Computed values

| formula | symmetry | system | method | result | expt. |
|---|---|---|---|---|---|
| As2O3 | C2 | - | r2SCAN+D4 | volume 18.1 Å³ per atom | As2O3 (P21/c): volume 15.30 Å³/atom (diffraction) |
| mercury vanadium chloride (HgVCl$_3$) | No. 63 | double counting: following, kelvin: 600 | PBEsol+DMFT at 600 K | magnetic ions' share of the states at the poorer edge of that gap 0.0 % | - |
| strontium erbium oxide (Sr$_3$Er$_4$O$_9$) | No. 146 | - | r2SCAN | formation energy -3.55 eV per atom | - |
| MgWO4 | C2/m | - | PBE | volume 19.9 Å³ per atom | MgWO4 (P2/c): volume 10.98 Å³/atom (diffraction) |
| scandium mercury carbide (Sc$_3$Hg$_4$C) | No. 71 | - | r2SCAN | density 9.94 g/cm³; energy above competing phases -5 meV/atom; cohesive energy 3.11 eV/atom; states at Fermi level 0.44 per eV per atom | - |
| Sr$_2$Mn$_2$ZnP$_2$O$_2$ | No. 139 | - | r2SCAN | formation energy -1.62 eV per atom | - |
| Tl2Cd2Te3 | Imm2 | - | r2SCAN | calculated least direct gap 1.22 eV | - |
| nickel dioxide | No. 186 | - | r2SCAN+rVV10 | volume 9.6 Å³ per atom | - |
| nickel aluminum telluride (Ni$_6$AlTe$_2$) | No. 107 | - | r2SCAN | largest atomic moment 0.24 μB; magnetisation 0.00 T; size of the spin polarisation at Fermi level 0.0 % | - |
| cesium bismuth bromide (CsBi$_2$Br$_7$) | No. 2 | - | HSEsol | volume 36.6 Å³ per atom | - |
| lithium cobalt manganese oxide (Li$_2$CoMnO$_4$) | No. 1 | - | r2SCAN+U | density 4.61 g/cm³ | - |
| titanium gallium arsenide (Ti$_4$GaAs) | No. 97 | - | r2SCAN | formation energy -0.64 eV per atom | - |
| rubidium chromium fluoride (RbCrF$_4$) | No. 123 | - | r2SCAN+U | net magnetic moment 0.00 μB per atom | - |
| Sr2SnTe3 | Pmn21 | - | r2SCAN+rVV10 | net magnetic moment 0.00 μB per atom | - |
| lanthanum tungsten nitride | No. 33 | - | r2SCAN+rVV10 | net magnetic moment 0.00 μB per atom | - |
| intermetallic YFe$_8$Ni$_4$ | No. 139 | - | r2SCAN | formation energy -0.11 eV per atom | - |
| lithium ruthenium boride (LiRuB) | No. 129 | no spin | r2SCAN | density 5.13 g/cm³; cohesive energy 4.94 eV/atom; states at Fermi level 0.28 per eV per atom | - |
| intermetallic VFeCoBe | No. 131 | - | r2SCAN | formation energy -0.17 eV per atom | - |
| Sb2PoO2 | C2/m | - | r2SCAN+rVV10 | formation energy -0.77 eV per atom | - |
| scandium tantalum nitride (ScTaN$_2$) | No. 194 | - | r2SCAN | density 9.84 g/cm³; energy above competing phases -77 meV/atom; states at Fermi level 0.01 per eV per atom | - |
| Po3O4Te2 | R-3m | - | HSE06 | calculated band gap 1.53 eV | - |
| Y2Cu2As | Cmmm | - | a learned potential, on a structure that the potential relaxed and DFT didn't | volume by a learned potential, on a structure that it relaxed and DFT didn't 19.48 Å³ per atom; formation energy by a learned potential, on a structure that it relaxed and DFT didn't -0.644 eV per atom; energy above rivals by a learned potential, on a structure that it relaxed and DFT didn't 214 meV per atom | - |
| BaZn(CO$_3$)$_2$ | No. 19 | - | r2SCANh | calculated band gap 5.94 eV | - |
| PdGeF$_8$ | No. 15 | - | r2SCAN | density 4.48 g/cm³; energy above competing phases 7 meV/atom; cohesive energy 3.44 eV/atom | - |
| Cs3GeF5 | Pm | - | r2SCAN | net magnetic moment 0.00 μB per atom | - |
| intermetallic LaCo$_4$ | No. 139 | - | r2SCAN | formation energy 0.06 eV per atom | - |
| Mo$_2$NF$_5$ | No. 123 | - | r2SCAN | calculated least direct gap 2.10 eV | - |
| rubidium copper iron fluoride (Rb$_2$CuFeF$_6$) | No. 225 | - | r2SCAN | density 4.67 g/cm³; energy above competing phases 48 meV/atom; cohesive energy 4.09 eV/atom | - |
| dolomite-type SrSn(BO$_3$)$_2$ | No. 148 | - | r2SCAN | density 4.51 g/cm³; energy above competing phases -22 meV/atom; cohesive energy 6.07 eV/atom | - |
| yttrium rhodium silicide (YRhSi$_3$) | No. 107 | - | r2SCAN | net magnetic moment 0.00 μB per atom | - |
| LiCrMoCl7 | C2 | - | r2SCAN | volume 22.4 Å³ per atom | - |
| CsAs$_4$O$_6$Cl | No. 191 | - | r2SCAN+rVV10 | density 4.16 g/cm³; energy above competing phases -21 meV/atom; cohesive energy 4.11 eV/atom | - |